Computed values

| compound | space group | system | method | result | expt. |
|---|---|---|---|---|---|
| Sb | Pm-3m | at 2 GPa | DFT (PBEsol) | lattice constant a 3.032 Å; density 7.254 g/cm³; mean distance to the nearest neighbour 3.032 Å; shortest distance from Sb to its first shell of neighbours 3.032 Å; longest distance from Sb to its first shell of neighbours 3.032 Å; change in volume -3.047 % | Sb (Pm-3m) at ambient pressure: a = 3.16 Å (diffraction); Sb (R-3m) at ambient pressure: density = 6.69 g/cm³ (300 K) |
| W2MoO9 | Cmmm | -1.5% biaxial strain in the (001) plane | DFT (PBEsol) | lattice constant a 7.296 Å; lattice constant b 12.61 Å; lattice constant c 3.809 Å; density 5.760 g/cm³; mean distance to the nearest neighbour 1.886 Å; shortest distance from W to its first shell of neighbours 1.886 Å | - |
| In<sub>3</sub>AsSb<sub>2</sub> | P3m1, #156 | +0.5% biaxial strain in the (0001) plane | DFT (PBEsol) | lattice constant a 4.535 Å; lattice constant c 11.02 Å; density 5.608 g/cm³; mean distance to the nearest neighbour 2.734 Å; shortest distance from In to its first shell of neighbours 2.641 Å; longest distance from In to its first shell of neighbours 2.830 Å | - |
| W<sub>3</sub>NbS<sub>7</sub>Se | P3m1, #156 | -1% biaxial strain in the (0001) plane | r²SCAN+D3(BJ) | lattice constant a 3.191 Å; lattice constant c 24.87 Å; density 7.176 g/cm³; mean distance to the nearest neighbour 2.424 Å; shortest distance from S to its first shell of neighbours 2.400 Å; longest distance from S to its first shell of neighbours 2.440 Å | - |
| Fe<sub>2</sub>Co<sub>2</sub>N | P4/mmm, #123 | -1.6% biaxial strain in the (001) plane | DFT (PBE) | lattice constant a 3.726 Å; lattice constant c 3.723 Å; density 7.825 g/cm³; mean distance to the nearest neighbour 2.017 Å; shortest distance from N to its first shell of neighbours 1.862 Å; longest distance from N to its first shell of neighbours 1.863 Å | - |
| TiAs | P6<sub>3</sub>/mmc, #194 | - | DFT (PBE) | lattice constant a 3.651 Å; lattice constant c 12.10 Å; density 5.841 g/cm³; mean distance to the nearest neighbour 2.568 Å; shortest distance from As to its first shell of neighbours 2.541 Å; longest distance from As to its first shell of neighbours 2.649 Å | a = 3.64, c = 12.05 Å (B_i) |
| Ni<sub>6</sub>GaBi | Pmm2, #25 | - | DFT (PBE) | lattice constant a 4.229 Å; lattice constant b 5.366 Å; lattice constant c 4.507 Å; density 10.24 g/cm³; mean distance to the nearest neighbour 2.535 Å | - |
| ordered Sc<sub>0.5</sub>In<sub>0.5</sub>N | P3m1, #156 | -0.75% biaxial strain in the (0001) plane | DFT (PBEsol) | lattice constant a 3.509 Å; lattice constant c 5.514 Å; density 5.303 g/cm³; mean distance to the nearest neighbour 2.107 Å; shortest distance from N to its first shell of neighbours 2.092 Å; longest distance from N to its first shell of neighbours 2.175 Å | - |
| face-centered cubic Co | - | +0.5% uniaxial strain along [111] | DFT (PBE) | lattice constant a 3.526 Å; density 8.929 g/cm³; mean distance to the nearest neighbour 2.488 Å; shortest distance from Co to its first shell of neighbours 2.488 Å; longest distance from Co to its first shell of neighbours 2.498 Å; mean transverse strain -0.107 % | unstrained Co (fcc (β), Fm-3m): a = 3.55 Å (293 K); unstrained Co (fcc, Fm-3m): density = 8.8 g/cm³ (298 K) |
| ScTlS2 | P63/mmc | - | DFT (r2SCAN) | lattice constant a 3.789 Å; lattice constant c 14.96 Å; density 5.596 g/cm³; mean distance to the nearest neighbour 2.753 Å | a = 3.761, c = 14.942 Å (powder) |
| Fe4CoPt5 | P4/mmm | - | DFT (PBEsol) | lattice constant a 2.676 Å; lattice constant c 18.62 Å; density 15.66 g/cm³; mean distance to the nearest neighbour 2.650 Å; shortest distance from Pt to its first shell of neighbours 2.631 Å; longest distance from Pt to its first shell of neighbours 2.676 Å | - |
| ZrMoS4 | P-6m2 | +2% biaxial strain in the (0001) plane | rev-vdW-DF2 | lattice constant a 3.423 Å; lattice constant c 12.14 Å; density 4.253 g/cm³; mean distance to the nearest neighbour 2.513 Å; shortest distance from Zr to its first shell of neighbours 2.550 Å; longest distance from Zr to its first shell of neighbours 2.550 Å | - |
| orthorhombic BaTiO<sub>3</sub> | - | - | DFT (PBEsol) | lattice constant a 3.961 Å; lattice constant b 5.684 Å; lattice constant c 5.707 Å; density 6.028 g/cm³; mean distance to the nearest neighbour 2.071 Å | a = 3.983, b = 5.675, c = 5.692 Å (neutron diffraction, on the paper's own axes); BaTiO3 (P4mm): density = 6.04 g/cm³ |
| Y2Ni3PCl | R3m | +2% uniaxial strain along [0001] | DFT (PBE) | lattice constant a 5.289 Å; lattice constant c 15.34 Å; density 5.634 g/cm³; mean distance to the nearest neighbour 2.396 Å; shortest distance from Y to its first shell of neighbours 2.712 Å; longest distance from Y to its first shell of neighbours 3.178 Å | - |
| ordered Hf<sub>0.25</sub>Zr<sub>0.75</sub>Se<sub>2</sub> | P1, #1 | - | DFT (PBEsol) | lattice constant a 6.276 Å; lattice constant b 6.549 Å; lattice constant c 6.667 Å; density 6.636 g/cm³; mean distance to the nearest neighbour 2.650 Å | - |
| WMo<sub>2</sub>CoB<sub>3</sub> | Cmcm, #63 | - | DFT (PBE) | lattice constant a 3.173 Å; lattice constant b 8.463 Å; lattice constant c 10.77 Å | - |
| ordered Zr<sub>0.5</sub>Ti<sub>0.5</sub>O<sub>2</sub> | Cmmm, #65 | +2% uniaxial strain along [100] | DFT (PBEsol) | lattice constant a 6.765 Å; lattice constant b 6.708 Å; lattice constant c 3.078 Å; density 4.828 g/cm³; mean distance to the nearest neighbour 1.999 Å; shortest distance from Zr to its first shell of neighbours 2.076 Å | unstrained Zr0.5Ti0.5O2 (orthorhombic, Pbcn): density = 5.15 g/cm³ (theoretical density from unit cell) |
| L10 CoPt | - | - | DFT (PBEsol) | lattice constant a 2.659 Å; lattice constant c 3.673 Å; density 16.24 g/cm³; mean distance to the nearest neighbour 2.628 Å | a = 2.691, c = 3.684 Å (diffraction); CoPt (phase not stated): density = 15.7 g/cm³ (X-ray density) |
| DyNi2Ge | Pnma, #62 | - | DFT (PBE) | lattice constant a 7.122 Å; lattice constant b 6.492 Å; lattice constant c 5.499 Å | - |
| GeSi2N4 | Pm | +0.8% biaxial strain in the (001) plane | DFT (PBE) | lattice constant a 7.865 Å; lattice constant b 3.009 Å; lattice constant c 7.791 Å; density 3.848 g/cm³; mean distance to the nearest neighbour 1.767 Å; shortest distance from Si to its first shell of neighbours 1.727 Å | - |
| Co2AgPd | P2/m | -0.5% uniaxial strain along [001] | DFT (PBEsol) | lattice constant a 4.573 Å; lattice constant b 2.662 Å; lattice constant c 4.581 Å; density 10.47 g/cm³; mean distance to the nearest neighbour 2.646 Å; shortest distance from Ag to its first shell of neighbours 2.646 Å | - |
| TaWCo<sub>6</sub> | P-6m2, #187 | -2.4% biaxial strain in the (11-20) plane | DFT (PBEsol) | lattice constant a 5.002 Å; lattice constant c 3.967 Å; density 13.58 g/cm³; mean distance to the nearest neighbour 2.423 Å; shortest distance from Ta to its first shell of neighbours 2.497 Å; longest distance from Ta to its first shell of neighbours 2.587 Å | - |
| Nd<sub>5</sub>CoBi<sub>9</sub> | P4/n, #85 | - | DFT (PBE) | lattice constant a 10.22 Å; lattice constant c 8.963 Å | - |
| YSc4In3N8 | Pm | -2% biaxial strain in the (001) plane | DFT (PBEsol) | lattice constant a 5.518 Å; lattice constant b 3.192 Å; lattice constant c 10.83 Å; density 6.395 g/cm³; mean distance to the nearest neighbour 2.240 Å; shortest distance from In to its first shell of neighbours 2.262 Å | - |
| ordered Cd<sub>0.5</sub>Zn<sub>0.5</sub>S<sub>0.5</sub>Se<sub>0.5</sub> | P3m1, #156 | -3.6% uniaxial strain along [0001] | DFT-LDA | lattice constant a 4.048 Å; lattice constant c 19.07 Å; density 5.316 g/cm³; mean distance to the nearest neighbour 2.389 Å; shortest distance from Zn to its first shell of neighbours 2.278 Å; longest distance from Zn to its first shell of neighbours 2.440 Å | - |
| FeCo2Pt | Cm | - | DFT (PBE) | lattice constant a 8.949 Å; lattice constant b 5.279 Å; lattice constant c 6.356 Å; density 12.24 g/cm³; mean distance to the nearest neighbour 2.537 Å; β of the conventional cell 91.56 ° | - |
| Li<sub>2</sub>Pt<sub>7</sub>Pd<sub>7</sub> | Cm, #8 | +1.6% biaxial strain in the (010) plane | DFT (PBE) | lattice constant a 9.750 Å; lattice constant b 5.457 Å; lattice constant c 9.742 Å; density 14.42 g/cm³; mean distance to the nearest neighbour 2.725 Å; shortest distance from Li to its first shell of neighbours 2.728 Å | - |
| Zr2Pt3S2Se8 | P-3m1 | - | PBE+D3(BJ) | lattice constant a 3.718 Å; lattice constant c 26.90 Å; density 7.548 g/cm³; mean distance to the nearest neighbour 2.551 Å | - |
| NbMoN<sub>2</sub>I<sub>2</sub> | P-6m2, #187 | - | PBE+D3(BJ) | lattice constant a 3.225 Å; lattice constant c 11.29 Å; density 7.686 g/cm³; mean distance to the nearest neighbour 2.456 Å | - |
| AuCu3Sn4 | P2/m | - | DFT (PBE) | lattice constant a 5.222 Å; lattice constant b 4.276 Å; lattice constant c 7.348 Å; density 8.728 g/cm³; mean distance to the nearest neighbour 2.664 Å; β of the conventional cell 90.27 ° | - |
| ordered Cd<sub>0.25</sub>Mg<sub>0.75</sub>S<sub>0.5</sub>Se<sub>0.5</sub> | Cmm2, #35 | +1.5% biaxial strain in the (001) plane | DFT (PBEsol) | lattice constant a 8.368 Å; lattice constant b 8.379 Å; lattice constant c 5.694 Å; density 3.389 g/cm³; mean distance to the nearest neighbour 2.502 Å; shortest distance from Se to its first shell of neighbours 2.561 Å | - |
| GeC<sub>5</sub> | P3m1, #156 | +2.4% biaxial strain in the (0001) plane | DFT (PBEsol) | lattice constant a 2.833 Å; lattice constant c 6.853 Å; density 4.625 g/cm³; mean distance to the nearest neighbour 1.599 Å; shortest distance from C to its first shell of neighbours 1.505 Å; longest distance from C to its first shell of neighbours 1.717 Å | - |